First-principles data

With r²SCAN, we obtain for Ca5Pt3 [I4/mcm] an atomic volume of 24 Å³/atom.
Experiment gives Ca2 Ge7 O16 (P-4b2) a volume of 11.92 Å³/atom (295 K, diffraction). Calculations on Ca2 Ge7 O16 [P4̄b2] with r²SCAN yield an atomic volume of 12 Å³/atom.
Calculations on B3 Cd1 Zr2 [P3̄m1] with r²SCAN yield an atomic volume of 13 Å³/atom.
With r²SCAN, we obtain for Cu6 Na1 O18 Rh9 [P31m] an atomic volume of 12 Å³/atom.
Calculations on Ga2 O32 Sn23 Sr7 [P1] with HSE06 yield an atomic volume of 19 Å³/atom.
In experiments on Ca3 O1 Si1 (Pnma), the volume is 20.98 Å³/atom (diffraction). Calculations on Ca3 O1 Si1 [P6₃/mmc] with HSE06 yield an atomic volume of 21 Å³/atom.
With rev-vdW-DF2, we obtain for Ba3Be2Si2 [R-3m] an atomic volume of 29 Å³/atom.
With HSE06, we obtain for ordered CdGe₀.₅Si₀.₅P₂ [I4̄] an atomic volume of 22 Å³/atom.
Calculations on Gd8 O32 Ru1 Ta7 [C2] with r²SCAN yield an atomic volume of 13 Å³/atom.
With r²SCAN+rVV10, we obtain for Li1 N1 Sr1 [P4/mmm] an atomic volume of 18 Å³/atom.
With r²SCAN, we obtain for Co1 Zn1 [I4₁/amd] an atomic volume of 12 Å³/atom.
With r²SCAN, we obtain for Lu4 N17 Na2 P1 Si8 [Cm] an atomic volume of 12 Å³/atom.
With r²SCAN, we obtain for V2 W1 [P3̄m1] an atomic volume of 14 Å³/atom.
Calculations on In32Sn7TeS32 [P1] with HSEsol yield an atomic volume of 26 Å³/atom.
Calculations on SnGe9 [I-4] with HSE06 yield an atomic volume of 24 Å³/atom.
With HSE06, we obtain for Be1 O2 Zn1 [Pna2₁] an atomic volume of 9 Å³/atom.
Calculations on Ge17 Se2 [R3̄m] with PBEsol yield an atomic volume of 23 Å³/atom.
Calculations on Mo2 Ru1 Ti2 [R3̄m] with r²SCAN yield an atomic volume of 15 Å³/atom.
Calculations on Ga3 Ru4 Zr1 [R3̄m] with r²SCAN yield an atomic volume of 14 Å³/atom.
With r²SCAN+rVV10, we obtain for Cs1 Hf4 Si10 Te2 Ti2 [Pmm2] an atomic volume of 18 Å³/atom.
With r²SCAN, we obtain for TlAuSe2 [Cmcm] an atomic volume of 33 Å³/atom.
With r²SCAN+rVV10, we obtain for Cs3 O1 Sb1 [P4̄m2] an atomic volume of 39 Å³/atom.
Calculations on Li23 N23 Zr12 [R3] with r²SCAN yield an atomic volume of 10 Å³/atom.
Calculations on Hf1 Lu2 O8 U1 [I4̄] with HSE06 yield an atomic volume of 12 Å³/atom.